compound	symmetry	system	functional	minimum direct gap from r²SCAN-based G₀W₀ [eV]	difference between the direct and fundamental band gaps (G0W0 from r2SCAN) [eV]	lab value
HgCs₂GeTe₄	I-42m, no. 121	start: r²SCAN	G0W0 from r2SCAN	2.00	0.35	-
TiO2	Pbcn	start: r²SCAN	G0W0 from r2SCAN	3.84	0.00	TiO2 (anatase, I41/amd): smallest direct gap 3.98 eV (experiment quoted from earlier work)